First-principles data

| Crystal | Symmetry | Case | Method | Remark | Result | lab value |
|---|---|---|---|---|---|---|
| Fe2AlCo3 | P-3m1 | - | PBE | - | magnetization M 1.61 μB/atom | - |
| ordered Ta0.6Nb0.4C | R-3m | - | SCAN | - | average DOS within approximately ±0.4 eV of the Fermi level 0.316 states/eV per atom | - |
| stannic oxide (SnO2) | P42/nmc | - | rigid-ion Morse (force field) | - | volume 11.8 Å3/atom | SnO2 (P42/mnm): volume = 11.97 Å³/atom (diffraction) |
| Cu2BrCl | Cm | - | r2SCAN | doubtful: it includes the strain energy of another functional's geometry | CuCl–CuBr mixing energy (P63mc endmembers as reference) 2.618 meV/atom | - |
| β-cobalt(110) slab | - | 12.2 Å thin film | SevenNet-0 (machine-learned potential) | - | surface energy per unit area 2.27 J/m2 | Co (Fm-3m): mean surface energy = 2.282 J/m² (high temperature, near melting point) |
| wolframite-type scandium tantalate(001) slab | - | 10.3 Å thin film | PBE | - | surface energy per unit area 1.25 J/m2 | - |
| ScInO3 | R3c | (11-20) surface, 10.8 Å film | BLYP | doubtful: it includes the strain energy of another functional's geometry | surface energy per unit area 1.16 J/m2 | - |
| BiGaCu2 | P-6m2 | Sb on the Bi site, substituted fraction x = 1/8 | PBEsol | - | energy of substitution -0.38 eV | - |
| Hf2SnSiO8 | I-4m2 | - | PBE | - | bulk modulus B0 193 GPa | - |
| Zn2MgO3 | I-4m2 | neutral O vacancy (next to 2 Mg and 2 Zn), 30-atom supercell, referenced to the pure elements | PBEsol | - | defect formation enthalpy ΔHf 4.78 eV | - |
| PtNa2C2 | P-3m1 | neutral Pt vacancy, 30-atom supercell, referenced to the pure elements | r2SCAN | - | defect formation enthalpy ΔHf 1.84 eV | - |
| ordered AlAs0.5P0.5 | Pmc21 | - | RPBE | doubtful: it includes the strain energy of another functional's geometry | AlAs–AlP mixing energy (P63mc endmembers as reference) 5.191 meV/atom | - |
| monoclinic GaTe | C2/m | sheet, 2 layers | PBE+D3(BJ) | - | harmonic average of the effective mass of holes over crystal directions 4.010 m_e | - |
| SnSb2Te4 | R-3m | - | MACE-MPA-0 (machine-learned potential) | doubtful: it includes the strain energy of another functional's geometry | formation energy -0.21 eV per atom | formation enthalpy = -143.6 kJ/mol (powder, 298 K, EMF of concentration cells) |
| ordered InP0.8As0.2 | Imm2 | - | PBE | - | calculated Eg 0.22 eV | - |
| ordered ZnSe0.5Te0.25S0.25 | I-42m | - | SevenNet-l3i5 (machine-learned potential) | - | formation energy -0.66 eV per atom | - |